Computed values

Calculations on TaWSi4 in C2/m with PBE yield a cell parameter a of 8.656 Å, a unit cell dimension b of 3.258 Å, a length of lattice vector c of 6.520 Å, a density ρ of 9.298 g/cc, an average nearest-neighbor distance ⟨d_NN⟩ of 2.650 Å and a β angle of the conventional unit cell of 112.0 degrees.

With LDA, we obtain for Au1 In1 Sn1 in #8 (+2% (001) biaxial strain) a cell parameter a of 15.66 Å, a unit cell dimension b of 4.705 Å, a length of lattice vector c of 6.420 Å, a density ρ of 10.09 g/cc, an average nearest-neighbor distance ⟨d_NN⟩ of 2.818 Å and a minimum first-shell distance around Au of 2.793 Å.

Calculations on Ti2BiAlO6 in P4/mmm (at 5 GPa) with r²SCAN yield a cell parameter a of 3.872 Å, a length of lattice vector c of 7.746 Å, a density ρ of 6.114 g/cc, an average nearest-neighbor distance ⟨d_NN⟩ of 2.083 Å, a minimum first-shell distance around Ti of 1.906 Å and a longest Ti–X distance (X = first-shell neighbor) of 1.967 Å.

Calculations on C1 Hf3 N2 in #10 (+2% (100) biaxial strain) with r²SCAN yield a cell parameter a of 5.521 Å, a unit cell dimension b of 3.282 Å, a length of lattice vector c of 8.043 Å, a density ρ of 13.11 g/cc, an average nearest-neighbor distance ⟨d_NN⟩ of 2.267 Å and a minimum first-shell distance around Hf of 2.252 Å.

With PBEsol, we obtain for zincblende InP a cell parameter a of 5.879 Å, a density ρ of 4.765 g/cc, an average nearest-neighbor distance ⟨d_NN⟩ of 2.546 Å and a minimum In–neighbor distance d_min of 2.546 Å. In the lab, InP (F-43m) shows a = 5.869 Å (cubic) and a density of 4810 kg/m³ (zincblende, 298 K).

Calculations on SnGe2O6 in C222 with PBE yield a cell parameter a of 5.533 Å, a unit cell dimension b of 9.891 Å, a length of lattice vector c of 6.177 Å, a density ρ of 3.536 g/cc and an average nearest-neighbor distance ⟨d_NN⟩ of 1.773 Å.

With PBEsol, we obtain for O2 S1 Se1 Sr2 in #9 (+2% (001) biaxial strain) a cell parameter a of 15.38 Å, a unit cell dimension b of 8.424 Å, a length of lattice vector c of 9.671 Å, a density ρ of 4.122 g/cc, an average nearest-neighbor distance ⟨d_NN⟩ of 2.024 Å and a minimum first-shell distance around S of 1.707 Å.

With PBE, we obtain for ScCr6AlGe5 in P-6m2 a cell parameter a of 5.022 Å and a length of lattice vector c of 8.385 Å.

With r²SCAN, we obtain for Ge1 Si1 Ta1 Ti1 in #47 (-2% (001) biaxial strain) a cell parameter a of 3.527 Å, a unit cell dimension b of 4.554 Å, a length of lattice vector c of 7.665 Å, a density ρ of 8.887 g/cc, an average nearest-neighbor distance ⟨d_NN⟩ of 2.591 Å and a minimum first-shell distance around Ta of 2.629 Å.

Calculations on Hf2 N4 Nb1 V1 in #12 (-0.8% [010] uniaxial strain) with PBEsol yield a cell parameter a of 10.20 Å, a unit cell dimension b of 3.092 Å, a length of lattice vector c of 5.405 Å, a density ρ of 11.03 g/cc, an average nearest-neighbor distance ⟨d_NN⟩ of 2.161 Å and a minimum first-shell distance around N of 2.146 Å.

With PBEsol, we obtain for FeNiCdPb in P4mm a cell parameter a of 3.174 Å, a length of lattice vector c of 6.490 Å, a density ρ of 11.02 g/cc and an average nearest-neighbor distance ⟨d_NN⟩ of 2.730 Å.

With PBEsol, we obtain for 3R-AgInO₂ a cell parameter a of 3.279 Å, a length of lattice vector c of 18.82 Å, a density ρ of 7.241 g/cc, an average nearest-neighbor distance ⟨d_NN⟩ of 2.091 Å, a minimum first-shell distance around O of 2.063 Å and a longest O–X distance (X = first-shell neighbor) of 2.177 Å. When it is measured, a = 3.277, c = 18.878 Å (diffraction).